Simulation summary

copper neptunium oxide Cu₄NpO₅ in I4/m; ωB97X; maximum local spin moment 1.619 Bohr magnetons
lanthanum yttrium hafnium oxide LaY₃Hf₄O₁₄ in R3̄m, -1.5% biaxial strain in the (0001) plane, other dimensions held; r2SCAN (remark: doubtful); reciprocal of the direction-averaged inverse hole effective mass 0.778 m_e
BaSrZr₂As₄O₁₆ in C2/m; r2SCAN; calculated Eg^dir 4.267 eV
scandium vanadium phosphide Sc₄VP₅ in Immm; SevenNet-l3i5 (machine-learned potential); lowest Γ-point phonon frequency excluding acoustic modes (imaginary reported as negative) 72.42 cm^-1
ordered Si₀.₅Ge₀.₅ in P4̄m2; GFN1-xTB (tight binding); Hill-averaged shear modulus GH 38.98 GPa; Young's modulus (Voigt–Reuss–Hill average) 100.0 GPa; elastic stiffness c11 135.1 GPa; elastic stiffness c12 39.36 GPa; elastic stiffness c13 57.52 GPa; elastic stiffness c33 113.9 GPa
MgZn₄SSe₄ in R3m, +0.75% biaxial strain in the (10-10) plane; MACE-MPA-0 (machine-learned potential); volume 24 Å³ per atom
GeTiO3 in Pm-3m; HSE06; a-axis lattice constant 3.841 Å; ρ 4.938 g/cc; avg. NN distance rNN 2.079 Å
NaLiMgZrSe4 in P2/m, -1.5% uniaxial strain along [100]; HSE06; calculated Eg^dir 1.274 eV; reciprocal of the direction-averaged inverse hole effective mass 0.450 m_e; strain energy per atom 1.303 meV per atom; longitudinal stress in uniaxial tension (+) or compression (−) -1.256 GPa
Ga₄Al₃SbAs₆ in R3m; r2SCAN; formation energy per atom -0.5 eV atom⁻¹
U2PN2 in I4/mmm; BEEF-vdW; volume 17 Å³ per atom
L12 PdCu₃ in Pm3̄m, -1.5% uniaxial strain along [110]; OFR2 (remark: doubtful: the k-mesh, or the interpolation on it, may be too coarse); N(E) within ~0.2 eV of EF 0.374 states/eV per atom; Fermi velocity averaged over the Fermi surface 6.976 10⁵ m/s
Zr6AuSn in Pm-3; PET-OMAD-S (machine-learned potential); K0 109 GPa
hafnium zirconium nitride HfZr₂N in Cmmm; r²SCAN+rVV10; N(E) within ~0.2 eV of EF 0.476 states/eV per atom; Fermi velocity averaged over the Fermi surface 4.282 10⁵ m/s
FeCoAl intermetallic in I4mm; WC; N(E) within ~0.2 eV of EF 0.660 states/eV per atom; Fermi velocity averaged over the Fermi surface 3.079 10⁵ m/s; spin polarization near the Fermi level -33.32 %; maximum local spin moment 2.038 Bohr magnetons; magnetocrystalline anisotropy energy E_MCA (positive favors an easy axis) 0.103 meV per atom; magnetocrystalline anisotropy energy per unit volume (positive values favor an easy axis) 1.428 MJ/m³
cesium sodium ytterbium chloride Cs₂NaYbCl₆ in Fm3̄m, -2.4% biaxial strain in the (001) plane; PBEsol; average electron effective mass 1.05 m_e
TaTiIr10 in Pmmm; HSE06 (remark: doubtful: it includes the strain energy of another functional's geometry); formation energy per atom -0.5 eV atom⁻¹
BaLaFeTaO₆ in I4̄; PBEsol+SOC; N(E) within ~0.2 eV of EF 0.412 states/eV per atom; maximum local spin moment 3.565 Bohr magnetons; largest orbital moment magnitude on any atom 0.123 Bohr magnetons
silver cadmium lead oxide Ag₂CdPbO₄ in P2/m; PBEsol (remark: doubtful: it relaxed to a cell whose proportions differ from the given one's by over 8%); formation energy per atom -0.6 eV atom⁻¹
C₃H₃N₇O₃ in P1̄, -0.8% biaxial strain in the (100) plane; HSE06+D3; volume 11 Å³ per atom; vs expt.: unstrained C3H3N7O3 (P-1): volume = 10.86 Å³/atom (150 K, diffraction)
IrNi3Ge2Si2 in Pm; r2SCAN; volume 13 Å³ per atom
niobium selenide Nb₃Se₂ in I4/mmm, +3% biaxial strain in the (001) plane, other dimensions held; r²SCAN+D3(BJ); avg. NN distance rNN 2.731 Å; shortest center-to-vertex distance in the Se coordination polyhedron 2.731 Å; largest Se–ligand distance in the first coordination shell 2.733 Å
rhodium titanium germanide Rh₁₀TiGe₅ in Pm; r2SCAN; ρ 10.64 g/cc; avg. NN distance rNN 2.459 Å; a-axis lattice constant 5.431 Å; length of lattice vector b 3.995 Å; c-axis lattice parameter 10.38 Å; β (conventional cell) 92.92 °
ordered Zr₀.₇₅Ti₀.₂₅O₂ in P4̄3m; PBEsol; formation energy per atom -3.5 eV atom⁻¹
Zn₆STe₅ in P3m1; PET-MAD-S 1.6 (machine-learned potential); volume 27 Å³ per atom
Zr₂AgAuHg₄ intermetallic in Amm2; MACE-MPA-0 (machine-learned potential) (remark: doubtful: it relaxed to a cell whose proportions differ from the given one's by over 8%); K0 92 GPa
K₂Li₂SeTe in P4mm; HSE06; calculated Eg^dir 3.239 eV
MgGa₂Se₂S₂ in C2; MACE-MPA-0+D3(BJ) (machine-learned potential); lowest Γ-point phonon frequency excluding acoustic modes (imaginary reported as negative) 85.81 cm^-1
Y₄Hf₃Si₃O₁₈ in Cm; r²SCAN0; calculated Eg^dir 6.764 eV
Ta2Co3Al3 in P4mm; AM05; N(E) within ~0.2 eV of EF 0.679 states/eV per atom
zirconium vanadium nickel silicide ZrV₂NiSi₂ in R3̄m; SevenNet-l3i5 (machine-learned potential) (remark: doubtful: it relaxed to a cell whose proportions differ from the given one's by over 8%); elastic stiffness c11 93.26 GPa; elastic stiffness c12 120.1 GPa; elastic stiffness c13 117.6 GPa; elastic stiffness c33 174.2 GPa; elastic stiffness c44 86.44 GPa
Ca3LaNP2 in Immm; HSE06; calculated band gap 1.5 eV
MgZnSSe in Pm, +1.6% biaxial strain in the (001) plane; N12; average electronic part of the relative permittivity 5.143; n∞ (orientational average) 2.268